{"formula": "ordered GaP0.2As0.8", "sg": "R3m, #160", "case": "(0001)-plane biaxial strain: +1.5%, cell clamped out of plane", "xc": "TPSS", "calculated E_g [eV]": 0.59, "measured": "unstrained GaP0.2As0.8 (alloy, F-43m): band gap 1.62 eV (300 K)"}
{"formula": "Ge2Sc2Se5", "sg": "P-3m1", "xc": "r2SCAN+rVV10", "formation energy [eV/atom]": -1.12}
{"formula": "AlB3N4", "sg": "Imm2", "case": "at 6 GPa", "xc": "PBE+D3(BJ)", "unit cell dimension a [angstrom]": 2.619, "b lattice parameter [angstrom]": 11.84, "unit cell dimension c [angstrom]": 4.683, "density [g cm⁻³]": 2.639, "mean nearest-neighbour (NN) spacing [angstrom]": 1.491, "minimum first-shell distance around Al [angstrom]": 1.654}
{"formula": "Pb2HfTiO6", "sg": "Fm-3m", "xc": "r2SCAN meta-GGA", "unit cell dimension a [angstrom]": 8.052, "density [g cm⁻³]": 9.373, "mean nearest-neighbour (NN) spacing [angstrom]": 2.150}
{"formula": "Sr2ScTaO6 (strontium scandium tantalum oxide)", "sg": "Amm2, #38", "xc": "DFT (PBE)", "remark": "doubtful", "average electron effective mass [m_e]": 0.59}
{"formula": "TaVN2 (tantalum vanadium nitride)", "sg": "Pmm2, #25", "xc": "r2SCAN meta-GGA", "formation energy [eV/atom]": -1.31}
{"formula": "InZnSiN3", "sg": "Cc", "case": "+2.4% biaxial strain in the (001) plane", "xc": "GW (G₀W₀@PBE)", "calculated direct gap E_g,dir [eV]": 2.782}
{"formula": "PbSiAs2", "sg": "R3m, #160", "case": "(0001)-plane biaxial strain: +1.5%, cell clamped out of plane", "xc": "MACE-MPA-0+D3(BJ) (machine-learned potential)", "elastic strain energy [meV per atom]": 1.842, "average in-plane stress (σ_xx + σ_yy)/2 (tensile > 0) [GPa]": 0.701}